Calculated properties

Q: What does rev-vdW-DF2 give for Nb₃Se₂ [I4/mmm] (+2% biaxial strain in the (001) plane)?
A: The V/N is 20.0 Å³ per atom.

Task: estimate the HSE06 result for MoGe2 [P6222].
Answer: V/N 14.8 Å³ per atom
Experiment gives MoGe2 (Pnma) a volume of 15.65 Å³/atom (diffraction).

Q: What does r2SCAN give for Pb₄SSe₂Te [C2/m] (-0.75% biaxial strain in the (001) plane)?
A: The V/N is 29.7 Å³ per atom.

Task: estimate the HSE06 result for Nb₃Ru₆AlAg₂ [Immm].
Answer: V/N 14.9 Å³ per atom

Q: What does PBEsol give for chalcopyrite CuBSe₂ (+1% biaxial strain in the (100) plane)?
A: The V/N is 16.8 Å³ per atom.

Q: What does PET-OMat-S (machine-learned potential) give for AuPTe [Cm] (-1.2% uniaxial strain along [010]) (remark: doubtful: it relaxed to a cell whose proportions differ from the given one's by over 8%)?
A: The V/N is 24.5 Å³ per atom.

Q: What does MACE-MPA-0 (machine-learned potential) give for MgCdZn₄O₆ [P3]?
A: The V/N is 13.0 Å³ per atom.

Q: What does SevenNet-l3i5 (machine-learned potential) give for Pb₂TiO₄ [I4/mmm] (at 12 GPa)?
A: The V/N is 13.4 Å³ per atom.

Task: estimate the HSE06 result for Mg2ZnSe2Te [Cmc21].
Answer: V/N 27.3 Å³ per atom

Q: What does BEEF-vdW give for CsLuTe₂ [P6₃/mmc]?
A: The V/N is 39.8 Å³ per atom.

Q: What does r²SCAN+D3(BJ) give for C₆H₇N₃OS [P2₁/c] (at 1 GPa)?
A: The V/N is 9.6 Å³ per atom.
When C6H7N3OS (P21/c) at ambient pressure is measured, the volume is 10.95 Å³/atom (293 K, diffraction).

Q: What does PBEsol give for Ag₄Sn [C2/m]?
A: The V/N is 17.8 Å³ per atom.